At the DFT (PBEsol) level, S_P in a sheet of AgBiPCl (+1% in-plane biaxial strain, 11.1% S doping) (remark: doubtful) shows a work function Φ of 3.65 eV. According to r2SCAN meta-GGA, a (010) slab of Ta3CN2 [Imm2, No. 44] (13.5 Å thick film) has a work function Φ of 4.68 eV. According to r2SCAN+rVV10, PtOS [P3m1, No. 156] has a G_Hill of 54.16 GPa, a Young's modulus E in the Hill approximation of 133.8 GPa, an elastic stiffness constant C11 of 284.9 GPa, an elastic stiffness constant C12 of 86.04 GPa, an elastic stiffness constant C13 of 42.78 GPa and an elastic stiffness constant C33 of 62.15 GPa. According to DFT (PBEsol), a (001) slab of Cu2Sb-type MnAlGe [P4/nmm, No. 129] (5.8 Å thick film) has a work function Φ of 4.72 eV. According to SevenNet-l3i5 (machine-learned potential), Sb_Ge (next to 1 Ge, 1 Si and 2 Sn) in Si6Ge3CSn2 [P1, No. 1] (1 in every 12 substituted) has a substitution energy of 0.48 eV. At the DFT (PBE) level, the (11-20) surface of RuPdSi4 [R-3m] (8.0 Å film) (remark: doubtful: it includes the strain energy of another functional's geometry) shows a surface energy γ of 1.08 J/m2. At the r2SCAN meta-GGA level, the (0001) surface of corundum-type In2O3 [R-3c] (9.8 Å film) shows a surface energy γ of 1.36 J/m2. At the HSE06@PBE level, a (11-20) slab of Zn2SSe [R3m, No. 160] (3.9 Å thick film) shows a computed energy gap of 3.70 eV. According to HSE06@PBE, an atomically thin sheet of Bi2OS2 [P4/nmm, No. 129] (2 layers thick) has a computed energy gap of 0.88 eV. When bulk Bi2OS2 (tetragonal layered, CeOBiS2 type, P4/nmm) is measured, the band gap is 0.99 eV (powder, diffuse reflectance). At the DFT (PBE) level, YSc5N6 [C2/m, No. 12] shows a shortest interatomic distance of 2.195 Å. According to r2SCAN meta-GGA, WTa2Al9 [Fmmm, No. 69] has a mean atomic volume of 15.4 Å3/atom. At the DFT (PBEsol) level, the (010) surface of LiAsSe2 [Cc] (13.5 Å film) shows a surface energy γ of 0.21 J/m2. According to r2SCAN meta-GGA, Sn4S5TeSe2 [Cm, No. 8] has a G_Hill of 24.94 GPa, a Young's modulus E in the Hill approximation of 62.14 GPa, a highest zone-center phonon frequency of the computed cell of 310.5 cm-1, an energy relative to the composition-weighted average of Sn4S5Se3 and Sn4S5Te3 in their R3m forms of 3.858 meV/atom, a Poisson's ratio ν_H in the Hill approximation of 0.246 and a longitudinal sound speed in the polycrystalline material of 3.884 km/s. According to PBE+D3(BJ), v_Ga[0] (site 3 of 4) in Ga4Se3S [R3m, No. 160] (32-atom host supercell) has an average displacement of first-nearest-neighbor atoms away from the defect site of -0.606 Å and a maximum change in position of a host atom of 1.186 Å. At the SevenNet-l3i5 (machine-learned potential) level, HfZr2Ti3H6 [Pm, No. 6] shows a bulk modulus K of 125 GPa. According to LAK, CaMgTe2 [P3m1] (remark: doubtful: it includes the strain energy of another functional's geometry) has an E_form of -1.21 eV atom⁻¹.